Calculated properties

| Compound | Space group | Case | measured | Functional | Remark | Result |
|---|---|---|---|---|---|---|
| Cd2HgZn3S6 | P3m1 | - | - | RS-DDH | - | computed widest band gap in the vicinity of the Fermi level 2.036 eV; computed HOMO-LUMO energy gap ΔEHL 2.036 eV |
| cubic BAs | F-43m | - | band gap = 1.82 eV (cubic (zinc blende), single crystal, 300 K, UV-visible absorption) | HSE | - | computed widest band gap in the vicinity of the Fermi level 1.861 eV; computed HOMO-LUMO energy gap ΔEHL 1.861 eV |
| MgO2 | Pa-3 | - | MgO2 (Pa-3): optical gap = 4.41 eV (nanostructure, UV-Vis absorption) | RS-DDH | - | computed widest band gap in the vicinity of the Fermi level 8.412 eV; computed HOMO-LUMO energy gap ΔEHL 8.412 eV |
| C3Se2Cl4 | P21/m | - | - | r2SCAN+rVV10 | - | computed widest band gap in the vicinity of the Fermi level 1.875 eV; computed HOMO-LUMO energy gap ΔEHL 1.875 eV |
| antifluorite Na2Se | Fm-3m | neutral H interstitial, 24-atom cell | - | r²SCAN | - | computed widest band gap in the vicinity of the Fermi level 1.057 eV; computed HOMO-LUMO energy gap ΔEHL 1.057 eV |
| lanthanum tantalate | Cmc21 | Pt_Ta, 1-in-4 replacement | - | HSE | - | computed widest band gap in the vicinity of the Fermi level 1.991 eV; computed HOMO-LUMO energy gap ΔEHL 1.573 eV; total spin moment per cell 1 μ_B; maximum atom-resolved spin moment 0.508 μ_B |
| Sc2Ag2SnS6 | C2/m | neutral S_Ag, supercell of 33 atoms | - | HSE | - | computed widest band gap in the vicinity of the Fermi level 1.195 eV; computed HOMO-LUMO energy gap ΔEHL 0.000 eV |
| Rb4KH5 | R-3m | - | - | mBEEF | - | computed widest band gap in the vicinity of the Fermi level 3.786 eV; computed HOMO-LUMO energy gap ΔEHL 3.786 eV |
| ZrTi2O6 | C2 | - | - | HSE | - | computed widest band gap in the vicinity of the Fermi level 5.478 eV; computed HOMO-LUMO energy gap ΔEHL 5.478 eV |
| cubic magnesium hexafluorozirconate | - | vanadium dopant on a Zr site, 1-in-4 replacement | - | HSE | doubtful | computed widest band gap in the vicinity of the Fermi level 3.478 eV |
| ScZnCrO4 | Imma | - | - | SOGGA | - | computed widest band gap in the vicinity of the Fermi level 1.439 eV; computed HOMO-LUMO energy gap ΔEHL 1.439 eV |
| ordered Ga0.5Al0.5As | P3m1 | neutral V_Ga (site 1 of 3), supercell of 48 atoms | - | DFT-LDA | doubtful | computed widest band gap in the vicinity of the Fermi level 0.384 eV |
| NiCdF6 | R-3 | neutral Ni_i, supercell of 32 atoms | - | HSE | doubtful | computed widest band gap in the vicinity of the Fermi level 0.940 eV |
| NaAsS2 | Cc | neutral V_Na, supercell of 32 atoms | undoped NaAsS2 (P21/c): band gap = 2.23 eV | GGA-PBEsol | doubtful: the moment doesn't fit the electron count, so bands are partly filled on this k-mesh | computed widest band gap in the vicinity of the Fermi level 1.327 eV; computed HOMO-LUMO energy gap ΔEHL 0.000 eV |
| BaZrAs2O8 | C2/m | Sn substituting for As, 1 in 8 | - | HSE | - | computed widest band gap in the vicinity of the Fermi level 2.876 eV; computed HOMO-LUMO energy gap ΔEHL 2.701 eV; total spin moment per cell 1 μ_B; maximum atom-resolved spin moment 0.841 μ_B |
| MgCd3Se2Te2 | P3m1 | - | - | HSE | - | computed widest band gap in the vicinity of the Fermi level 1.154 eV; computed HOMO-LUMO energy gap ΔEHL 1.154 eV |
| Be5Zn5S8Te2 | Cm | neutral Te_i, supercell of 40 atoms | - | DD-r2SCANH | - | computed widest band gap in the vicinity of the Fermi level 2.175 eV; computed HOMO-LUMO energy gap ΔEHL 2.175 eV |
| Ga3Al5P6As2 | Pm | neutral As_P (site 1 of 6), supercell of 32 atoms | - | HSE | - | computed widest band gap in the vicinity of the Fermi level 2.054 eV; computed HOMO-LUMO energy gap ΔEHL 2.054 eV |
| titania-II | - | H_O, 1-in-32 replacement | TiO2 (Pbcn): band gap = 3.18 eV (powder, nanostructure, valence-loss EELS and UV-VIS diffuse reflectance) | HSE | - | computed widest band gap in the vicinity of the Fermi level 3.536 eV; computed HOMO-LUMO energy gap ΔEHL 0.439 eV; total spin moment per cell 1 μ_B; maximum atom-resolved spin moment 0.606 μ_B |
| Pb7S5SeTe | Imm2 | neutral Te_Pb (site 7 of 7), supercell of 28 atoms | - | HSE | - | computed widest band gap in the vicinity of the Fermi level 0.662 eV; computed HOMO-LUMO energy gap ΔEHL 0.662 eV; total spin moment per cell 0.000 μ_B; maximum atom-resolved spin moment 0.000 μ_B |
| LaMoO4F | C2/m | P substituting for O (site 1 of 3), 1 in 16 | - | HSE | doubtful | computed widest band gap in the vicinity of the Fermi level 1.607 eV |
| Mg2HgZnSe4 | I-42m | - | - | HSE | - | computed widest band gap in the vicinity of the Fermi level 2.114 eV; computed HOMO-LUMO energy gap ΔEHL 2.114 eV |
| zirconium trisulfide | P21/m | Cu_S (site 1 of 3), 1-in-24 replacement | undoped ZrS3 (ZrSe3 type, P21/m): optical gap = 2.2 eV (optical absorption) | DD-RSH-CAM | doubtful | computed widest band gap in the vicinity of the Fermi level 1.160 eV; total spin moment per cell 1 μ_B |
| CsCuC2 | P42/mmc | neutral V_Cu, supercell of 32 atoms | - | HSE | - | computed widest band gap in the vicinity of the Fermi level 2.237 eV; computed HOMO-LUMO energy gap ΔEHL 0.466 eV; total spin moment per cell 1 μ_B |
| Pb3Zr2TiO9 | P3m1 | neutral Ti_Pb (site 2 of 3), supercell of 30 atoms | - | HSE | - | computed widest band gap in the vicinity of the Fermi level 2.405 eV; computed HOMO-LUMO energy gap ΔEHL 0.843 eV; total spin moment per cell 2 μ_B; maximum atom-resolved spin moment 1.465 μ_B |
| zinc tin antimonide | I-42d | Y_Sn, doped with 12.5% yttrium | undoped ZnSnSb2 (I-42d): band gap = 0.4 eV | HSE | - | computed widest band gap in the vicinity of the Fermi level 0.567 eV; computed HOMO-LUMO energy gap ΔEHL 0.000 eV |
| Pb4SeTe3 | Pmmm | neutral Pb vacancy (site 1 of 3), 32-atom cell | - | vdW-DF2 | - | computed widest band gap in the vicinity of the Fermi level 0.666 eV; computed HOMO-LUMO energy gap ΔEHL 0.000 eV |
| Cd2GeAs4 | Pnma | Ga substituting for As (3-fold site), 1 in 16 | - | r²SCAN | - | computed widest band gap in the vicinity of the Fermi level 0.361 eV; computed HOMO-LUMO energy gap ΔEHL 0.361 eV |
| titanium trisulfide | P21/m | Fe_Ti, 1-in-8 replacement | undoped TiS3 (P21/m): band gap = 1.3 eV | HSE | - | computed widest band gap in the vicinity of the Fermi level 1.342 eV; computed HOMO-LUMO energy gap ΔEHL 1.342 eV |
| Mg2Zn3S4Se | Cm | neutral V_S (site 3 of 4), supercell of 30 atoms | - | HSE | - | computed widest band gap in the vicinity of the Fermi level 2.855 eV; computed HOMO-LUMO energy gap ΔEHL 2.855 eV |
| Sr2SnS3Se | Ama2 | - | - | LC-ωPBE | - | computed widest band gap in the vicinity of the Fermi level 8.444 eV; computed HOMO-LUMO energy gap ΔEHL 8.444 eV |
| In3Ga4P3As4 | R3m | - | - | r²SCAN | - | computed widest band gap in the vicinity of the Fermi level 0.319 eV; computed HOMO-LUMO energy gap ΔEHL 0.319 eV |